SbIn (space group Pm-3m), on the lattice of RhIn by revPBE -> computed VBM–CBM gap 0.00 eV [lab value: unstrained SbIn (cubic, F-43m): band gap 0.18 eV (300 K)]
rhombohedral Ti4Pt3NiGe4 (space group R3m), +3% (0001) biaxial strain, out-of-plane dimension fixed by r2SCAN (remark: doubtful) -> electron effective mass 2.47 mₑ
Pb2TeS (space group P4/mmm), +3.6% shear strain between [110] and [001] by mBJ -> computed VBM–CBM gap 0.64 eV
orthorhombic iron diantimonide (space group Pnnm) by PBEsol -> maximum first-shell bond length around antimony 2.550 Å
orthorhombic RuCr2MoN4 (space group Pmm2) by PBEsol -> D(E) averaged from about 0.2 eV below to about 0.2 eV above E_F 0.602 states/eV per atom
hexagonal Mo3ReS8 (space group P-6m2), under 3 GPa by GFN1-xTB (tight binding) (remark: doubtful: it relaxed to a cell whose proportions differ from the given one's by over 8%) -> D(E) averaged from about 0.4 eV below to about 0.4 eV above E_F 0.212 states/eV per atom
rhombohedral ordered WSe0.25S1.75 (space group R3m), biaxial ε_∥ = -1%, (0001) plane by HSE06@PBE -> computed VBM–CBM gap 1.41 eV
gamma-HAlO2 (space group Cmc21), biaxial ε_∥ = -0.8%, (010) plane by PBE+D3(BJ) -> lattice parameter a 2.852 Å, cell parameter along the b axis 11.98 Å, unit cell dimension c 3.691 Å, density 3.160 g cm⁻³, nearest-neighbor distance averaged over all atoms 1.444 Å, shortest O–neighbor distance in the first coordination shell 1.013 Å [lab value: HAlO2 (Cmc21): a = 2.876, b = 12.24, c = 3.709 Å (diffraction, on the paper's own axes); unstrained HAlO2 (diaspore, α, Pnma): density 3400 kg/m³ (298 K)]
tetragonal CdCuO2 (space group P4/mmm) by PBE+D3(BJ) -> density 7.406 g cm⁻³, nearest-neighbor distance averaged over all atoms 2.070 Å, lattice parameter a 3.863 Å, unit cell dimension c 3.124 Å, mean distance between the copper site and the 4 closest atoms 1.932 Å
cubic arsenic (space group Pm-3m) by PW91+SOC (remark: doubtful) -> D(E) averaged from about 0.2 eV below to about 0.2 eV above E_F 0.431 states/eV per atom
cubic FeCoNiPb (space group F-43m) by EAM (force field) -> average volume per atom 15.7 Å^3/atom
trigonal TaNbC (space group P-3m1), biaxial ε_∥ = -0.75%, (11-20) plane by PBE -> lowest zone-centre optic mode frequency (negative when imaginary) 72.52 cm-1
rhombohedral Zn7S4Se3 (space group R3m), biaxial ε_∥ = +1.6%, (0001) plane by PBEsol -> computed VBM–CBM gap 1.36 eV
tetragonal ordered CdS0.5Se0.5 (space group P-4m2), P-4m2 atomic arrangement with 67% mixed pairs by r2SCAN -> density 5.139 g cm⁻³, nearest-neighbor distance averaged over all atoms 2.582 Å
WTiP2Cl2 (space group P-6m2) by rev-vdW-DF2 -> D(E) averaged from about 0.2 eV below to about 0.2 eV above E_F 0.778 states/eV per atom
HfZrSn2Se8, 2D slab, +1.2% in-plane uniaxial strain perpendicular to the shortest lattice vector by PBE (remark: doubtful) -> work function Φ 5.78 eV
orthorhombic WTiO4 (space group Cmmm), biaxial ε_∥ = -3%, (100) plane by SevenNet-0 (machine-learned potential) (remark: doubtful: it relaxed to a cell whose proportions differ from the given one's by over 8%) -> average volume per atom 11.2 Å^3/atom
trigonal HgMoNSb (space group P3m1) by r2SCAN -> computed VBM–CBM gap 0.00 eV
lead-tin yellow type I (Pb2SnO4) (space group P42/mbc), under 6 GPa by PBE -> lattice parameter a 8.592 Å, unit cell dimension c 6.336 Å, density 8.480 g cm⁻³, nearest-neighbor distance averaged over all atoms 2.116 Å, shortest Pb–neighbor distance in the first coordination shell 2.216 Å, maximum first-shell bond length around lead 2.309 Å [lab value: Pb2SnO4 (tetragonal, P42/mbc) at ambient pressure: a = 8.738, c = 6.313 Å]
rhombohedral carbon dioxide (space group R32) by MACE-MPA-0 (machine-learned potential) -> E_form -0.96 eV/atom
cubic MgTaReZn (space group F-43m) by PBE -> D(E) averaged from about 0.2 eV below to about 0.2 eV above E_F 0.489 states/eV per atom, average v_F 5.612 10⁵ m/s
orthorhombic ordered Mg0.5Cd0.5F2 (space group Cmmm), biaxial ε_∥ = +1%, (001) plane by HSE06@PBE -> computed VBM–CBM gap 6.28 eV
monoclinic ZrPt3Si3Ge (space group Pm), biaxial ε_∥ = +1%, (001) plane by PET-OMAD-S (machine-learned potential) -> strain energy E_s 2.162 meV per atom, average in-plane stress (σ_xx + σ_yy)/2 (tensile > 0) 2.185 GPa
orthorhombic CoNiF4 (space group Cmmm) by PBE0 -> net magnetic moment μ 0.17 Bohr magnetons per atom